First-principles data

Calculations on Cd5MgS6 [Cm, No. 8] (-1.2% equibiaxial strain in (010)) with WC yield a theoretical direct band gap of 1.447 eV.
Calculations on Na3HCl2 [P-3m1, No. 164] with HSE06 yield a theoretical direct band gap of 5.512 eV.
Calculations on CdB2ZrS3O3 [P1, No. 1] with HSE06 yield a theoretical direct band gap of 3.622 eV, a harmonic average of the effective mass of holes over crystal directions of 1.731 m₀, a G_Hill of 20.80 GPa, an isotropic Young's modulus in the Voigt–Reuss–Hill (VRH) scheme of 52.14 GPa, a VRH Poisson's ratio of 0.253 and a polycrystalline longitudinal sound velocity of 4.258 km/s.
Calculations on Bi2Si2O7 [C2/m, No. 12] (at 3 GPa) with HSE06 yield a theoretical direct band gap of 3.612 eV.
Calculations on In2Ti2O7 [C2/m] with mBJ yield a theoretical direct band gap of 4.529 eV.
Calculations on Ga2BP3 [P3m1, No. 156] (uniaxial ε_[0001] = +2.4%, ε⊥ = 0) with HSE06 yield a theoretical direct band gap of 1.761 eV.
With HSE06, we obtain for K2ZnTe2 [Ibam] a theoretical direct band gap of 2.953 eV. In experiments on K2ZnTe2 (Ibam), the band gap is 3.0 eV (powder, optical).
With PBEsol, we obtain for BiBaPO6 [P312, No. 149] a theoretical direct band gap of 1.587 eV.
Calculations on tetragonal zircon BiVO4 [I41/amd] (+2.25% biaxial strain in the (001) plane, other dimensions held) with HSE06 yield a theoretical direct band gap of 4.151 eV, a strain-induced change in total energy of 9.782 meV per atom and an average in-plane stress (tensile positive) of 4.501 GPa.
Calculations on GaAlAg2Se2Te2 [C2, No. 5] with LDA yield a theoretical direct band gap of 0.523 eV.
Calculations on Rb2Ca2SbBi [P4mm, No. 99] (-1.5% uniaxial strain parallel to [100]) with HISS+SOC yield a theoretical direct band gap of 1.606 eV.
Calculations on BiSb3P4O4 [P1] with HSE06+D3(BJ) yield a theoretical direct band gap of 1.532 eV.